Computed values

MoLaN₃ in Pmc2₁ / HSE06 / mean atomic volume: 14 A^3/atom
ordered MgS₀.₅Te₀.₅ in I4̄2d, at p = 1 GPa / PBEsol / mean atomic volume: 27 A^3/atom
TiZrSe₂Te₂ in P3m1 / optB88-vdW (remark: without LO-TO splitting) / top zone-centre optical mode: 270 cm-1
HgZn7S6Se2 in P3m1 / Stillinger-Weber (force field) (remark: without LO-TO splitting) / top zone-centre optical mode: 460 cm-1
Ba₂Ag₂AsBi in P6̄m2 / LDA / density of states within about 0.2 eV of the Fermi energy: 0.083 states/eV per atom
hafnium diphosphide (HfP₂) in P4/nmm / LDA / density of states within about 0.2 eV of the Fermi energy: 0.314 states/eV per atom
AlGa₅PAs₅ in P3m1 / PBEsol / polycrystalline shear wave velocity: 2.976 km/s / Debye characteristic temperature from elastic data: 349.9 K
4H-SiC in P63mc / PBEsol / mean atomic volume: 10 A^3/atom; vs measured: SiC (R3m): volume 10.33 Å³/atom (diffraction)
Ru₂CrSi in R3̄m / optB86b-vdW / net spin moment: 0.0 μB per atom
ordered ZnS₀.₅Se₀.₅ in P3m1, ε_biax = +1% in the (0001) plane / r2SCAN / E(ε) − E(0): 1.817 meV atom⁻¹ / mean in-plane stress σ∥ (positive = tensile): 1.430 GPa
Mg₃BAsO₃ in P6₃/mmc / PET-OMAD-S+D3(BJ) (machine-learned potential) / lowest q = 0 optical phonon frequency ν_opt (minus sign if imaginary): -251.4 cm-1
In₃Sc₆CdMg₂ in C2/m / PBEsol (remark: doubtful: the cell and its end members may not have kept one structure) / mixing energy relative to MgSc₂In and CdSc₂In in the P4/mmm structure: 5.914 meV atom⁻¹